formula; symmetry; case; theory; remark; result; experimental value
wurtzite AlSb; P63mc; -; DFT-PBE; -; "elastic stiffness c13 23.03 GPa; elastic stiffness c33 105.1 GPa; elastic stiffness c44 23.17 GPa"; -
silica (SiO2); P6322, hexagonal; under 2 GPa; BLYP; -; calculated smallest valence-to-conduction band gap at the same k-point 5.557 eV; SiO2 (P42/mnm) at ambient pressure: optical gap = 8.75 eV (single crystal, 290 K, optical absorption threshold)
HfSiC2; P63mc; -; vdW-DF-cx; -; m_e* 0.34 m_e; -
bromellite (beryllium oxide); -; +1.6% [0001] uniaxial strain, lateral dimensions fixed; HSE06@PBE; -; calculated smallest valence-to-conduction band gap at the same k-point 9.319 eV; unstrained BeO (wurtzite, P63mc): band gap = 10.59 eV
In2AlGaO6; R3, rhombohedral; -; DFT-PBEsol; -; m_e* 0.22 m_e; -
RuRh; P2/m, monoclinic; +2.25% (010) biaxial strain, out-of-plane dimension fixed; DFT-PBE; -; calculated band gap 0.00 eV; -
NbCrCSi; R3m; at 6 GPa; DFT-PBE; -; magnetic moment 0.17 μB/atom; -
Pb2ZrTiO6; I4mm; +2% biaxial strain in the (001) plane; DFT-PBEsol; -; calculated smallest valence-to-conduction band gap at the same k-point 2.386 eV; -
Zr3Si3N8; Pm, monoclinic; -; PET-MAD-S 1.6 (machine-learned potential); without LO-TO splitting; highest phonon wavenumber at q = 0 (without LO–TO splitting) 1024 cm⁻¹; -
NbMo3N4; P-6m2, hexagonal; P-6m2 chemical order, 12% hetero-pairs; DFT-PBE; -; "N(E) within ~0.4 eV of E_F 0.457 states/eV per atom; total energy with respect to the P-3m1-ordered phase -0.133 meV per atom"; -
ordered W0.25Mo0.75S2; Pmm2, orthorhombic; -1% (010) biaxial strain; HSE06@PBE; -; calculated smallest valence-to-conduction band gap at the same k-point 1.842 eV; -
Li2PdP2O7; Imma, orthorhombic; -; PET-OMat-S (machine-learned potential); -; cell volume per atom 13.0 Å3/atom; volume = 11.42 Å³/atom (diffraction)
BaPbSn2O6; Amm2, orthorhombic; +1.6% (001) biaxial strain; PET-OMat-S (machine-learned potential); -; cell volume per atom 14.8 Å3/atom; -
Mn3GeC; I4/mcm, tetragonal; -; DFT-PBE; -; maximum local spin moment 2.190 μ_B; -
body-centered cubic gold; -; -; EAM (force field); -; "G_VRH 16.31 GPa; Hill-averaged Young's modulus 47.38 GPa; energy relative to fcc 20.55 meV per atom"; Au (Fm-3m): shear modulus = 28 GPa (hard), Young's modulus = 79 GPa
Sb2AlAs3; I-4m2; on the lattice of In2AlAs3; DFT-r2SCAN; -; calculated band gap 0.00 eV; -